PbFCl-type LaOI (P4/nmm): calculated and measured properties

### Volume
| source | value | notes |
|---|---|---|
| DFT-r2SCAN | 27.61 Å³/atom | calculated |
| PET-OMAD-S (machine-learned potential) | 29.23 Å³/atom | calculated |
| LAK | 28.15 Å³/atom | calculated |
| MACE-MPA-0 (machine-learned potential) | 27.85 Å³/atom | calculated |
| PW91 | 29.7 Å³/atom | calculated |
| DFT-PBE | 29.43 Å³/atom | calculated |
| expt. | 26.12 Å³/atom | diffraction |

### Lattice constant c
| source | value | notes |
|---|---|---|
| DFT-PBE | 10.18 Å | calculated |
| expt. | 9.126 Å | - |

### Lattice constant a
| source | value | notes |
|---|---|---|
| DFT-PBE | 4.163 Å | calculated |
| expt. | 4.144 Å | diffraction |
| expt. | 4.14 Å | PbFCl type |

### Band gap
| source | value | notes |
|---|---|---|
| revPBE | 3.28 eV | calculated |
| LAK | 3.98 eV | calculated |
| DFT-PBEsol | 3.30 eV | calculated |
| PBE+D3(BJ) | 3.36 eV | calculated |
| DFT-r2SCAN | 3.83 eV | calculated |
| HSE06@PBE | 5.38 eV | calculated |
| PW91 | 3.32 eV | calculated |
| DFT-PBE | 3.36 eV | calculated |
| PBE0@PBE | 6.13 eV | calculated |
| HSEsol | 4.73 eV | calculated |
| expt. | 4.82 eV | powder, diffuse reflectance |